Sr$_2$Zn$_3$Ga$_4$Pb in P-4m2, no. 115 by PBEsol → cell volume per atom 21 A^3/atom
SrCrF$_6$ in R-3m, no. 166 by MACE-MPA-0 (machine-learned potential) → cell volume per atom 14 A^3/atom; vs measured: volume 12.52 Å³/atom (diffraction)
PdSnTeSe$_3$ in P2$_1$, no. 4 by PET-MAD-S 1.6 (machine-learned potential) → cell volume per atom 27 A^3/atom
SrAu$_4$Sb$_4$ in I4/m, no. 87 by PBEsol (remark: doubtful: the cell's symmetry or starting geometry may have kept it from a lower structure) → cell volume per atom 27 A^3/atom
Cu$_3$In$_4$ in C2/m, no. 12 by SevenNet-0 (machine-learned potential) → cell volume per atom 20 A^3/atom
NaSr$_3$Ta$_2$O$_9$ in P-3m1, no. 164 by r2SCAN → cell volume per atom 14 A^3/atom
CuZnO$_2$ in I4$_1$/amd, no. 141 by PBEsol (remark: doubtful) → cell volume per atom 9 A^3/atom
CeIrAl4Sn2 in P4/mmm by PBEsol → cell volume per atom 21 A^3/atom
ZrTiSe$_2$Te$_2$ in P3m1, no. 156, external pressure of 3 GPa by rev-vdW-DF2 → cell volume per atom 24 A^3/atom
MgIrAgIn in P-43m, no. 215 by PBEsol → cell volume per atom 17 A^3/atom
WPt$_4$SSe$_9$ in P3m1, no. 156 by r2SCAN+rVV10 → cell volume per atom 22 A^3/atom
Ti3VMo4Pd4 in Pmm2 by r2SCAN → cell volume per atom 15 A^3/atom